CsC2O2 (space group #12), neutral H_{i}, 40-site supercell
functional: LDA
remark: doubtful
calculated widest band gap in the vicinity of the Fermi level: 1.395 eV

Rb2PdCl3I (space group Amm2), (110) surface, 6.2 Å film
functional: PBEsol
E_vac − E_VBM: 5.27 eV

NaCuBrI (11-20) (space group #156), d_slab = 10.8 Å
functional: AM05
E_vac − E_VBM: 4.28 eV

Ta2Co3Si (10-10) (space group #194), d_slab = 4.2 Å
functional: HSE06
remark: doubtful: it includes the strain energy of another functional's geometry
surface energy σ: 3.20 J/m²

Sc4Zn3Al (space group #166), neutral Sc_{Zn} (site 1 of 2), 32-site supercell
functional: HSE03
D(E) averaged from about 0.4 eV below to about 0.4 eV above E_F: 0.669 states/eV per atom

TiTaMoRu (space group #216), Bi_{Ta}, site fraction 1/8
functional: PBEsol
D(E) averaged from about 0.4 eV below to about 0.4 eV above E_F: 0.724 states/eV per atom

AuCu2In4 (100) (space group #12), d_slab = 10.7 Å
functional: LDA
workfunction: 4.28 eV

Ti9Al4Ga2 (space group #8)
functional: PBEsol
density: 4.726 g cm⁻³
average distance from each atom to its closest neighbor: 2.659 Å
unit cell dimension a: 7.689 Å
b: 13.34 Å
unit-cell parameter c: 5.301 Å
conventional unit cell angle β: 118.8 °

RuCu6Ni2 (space group #71)
functional: HSE06
remark: doubtful
ΔH_mix relative to RuNi8 (I4/mmm) and RuCu8 (I4/mmm): 10.27 meV atom⁻¹

Be2Cd2Zn3S7 (space group #8), In_{Cd} (site 2 of 2), site fraction 1/6
functional: B3PW91
calculated widest band gap in the vicinity of the Fermi level: 1.875 eV
calculated ε(lowest unoccupied) − ε(highest occupied): 0.941 eV
total magnetization of the cell: 0.992 μB
largest on-site spin moment: 0.290 μB

YbZn2As2 (space group #164), neutral V_{As}, 30-atom simulation cell, with respect to the elemental phases
functional: rSCAN
remark: doubtful: it includes the strain energy of another functional's geometry
defect formation enthalpy ΔH_f: 3.83 eV

KHg2AlS4 (010) (space group #23), d_slab = 11.2 Å
functional: r2SCAN
surface energy σ: 0.19 J/m²

InGa3PAs3 (space group P1)
functional: r2SCAN
calculated minimum direct band gap: 0.656 eV

TiGeO4, (100) film, about 9 Å thick (on the ordered crystal's own axes), with Nb for the outermost Ti
functional: HSE06
remark: doubtful
workfunction: 4.35 eV

RuCo6 (10-11) (space group #148), d_slab = 12.4 Å
functional: HSE06
D(E) averaged from about 0.2 eV below to about 0.2 eV above E_F: 0.305 states/eV per atom
spin polarisation of the electronic states near the Fermi level: -30.56 %
largest on-site spin moment: 2.251 μB

Y2PdGe2 (space group #127)
functional: BLYP
D(E) averaged from about 0.2 eV below to about 0.2 eV above E_F: 0.646 states/eV per atom

WRh3 (space group #194)
functional: vdW-DF3-opt1
D(E) averaged from about 0.4 eV below to about 0.4 eV above E_F: 0.716 states/eV per atom

K2NiF4-type Sr2VO4, Cr_{V}, site fraction 1/5
functional: PBEsol
D(E) averaged from about 0.4 eV below to about 0.4 eV above E_F: 0.268 states/eV per atom
spin polarisation of the electronic states near the Fermi level: 59.42 %
total magnetization of the cell: 5.078 μB
largest on-site spin moment: 1.978 μB

ordered La2Hf0.5Zr0.5RuAs2O2 (space group #121)
functional: PBEsol
formation enthalpy: -2.02 eV/atom

rock-salt vanadium mononitride (space group #225)
functional: SevenNet-l3i5 (machine-learned potential)
mean atomic volume: 8.8 Å^3/atom
measured: volume 8.82 Å³/atom (293 K, diffraction)

zinc(II) selenide (space group #160), neutral V_{Se} (site 2 of 4), 32-atom simulation cell, Se-rich chemical potentials
functional: r2SCAN+D3(BJ)
remark: doubtful: it includes the strain energy of another functional's geometry
defect formation enthalpy ΔH_f: 4.17 eV

ordered MoSe0.75Te1.25 (space group #6), Sb_{Se} (site 1 of 3), site fraction 1/6
functional: r2SCAN+rVV10
remark: doubtful
energy of substitution: 1.82 eV

FeNb2S6 (space group #8)
functional: BEEF-vdW
remark: doubtful
average electron effective mass: 0.69 m0

orthorhombic silver aluminum oxide
functional: HISS+SOC
calculated minimum direct band gap: 3.396 eV

TaCo2Ni (space group P4/mmm), neutral Ta-on-Ni antisite, 32-atom cell
functional: BEEF-vdW
D(E) averaged from about 0.4 eV below to about 0.4 eV above E_F: 0.802 states/eV per atom
spin polarisation of the electronic states near the Fermi level: -7.26 %
total magnetization of the cell: 2.309 μB
largest on-site spin moment: 0.175 μB

ZrSn3S7Te (space group #156), neutral V_{Sn} (site 1 of 3), 36-atom simulation cell, with respect to the elemental phases
functional: rVV10
defect formation enthalpy ΔH_f: 0.50 eV

ZrTaC2 (100) (space group #129), d_slab = 6.4 Å
functional: PBEsol
surface energy σ: 3.50 J/m²

Ti5Mo (110) (space group #2), d_slab = 5.3 Å
functional: PBEsol
surface energy σ: 2.36 J/m²

K2YSbTe4 (space group #10), neutral Y_{Sb}, 32-site supercell
functional: sX-LDA
calculated widest band gap in the vicinity of the Fermi level: 1.819 eV
calculated ε(lowest unoccupied) − ε(highest occupied): 1.819 eV

Au3Ag2Sn2 (space group #12), In_{Ag}, site fraction 1/8
functional: PET-OMAD-S (machine-learned potential)
energy of substitution: -0.04 eV

Co3PdNi2 (space group #123)
functional: r2SCAN
magnetic moment: 1.24 μ_B/atom

ZrTiN2 (space group P-3m1), (10-10) surface, 9.0 Å film
functional: PBEsol
surface energy σ: 2.80 J/m²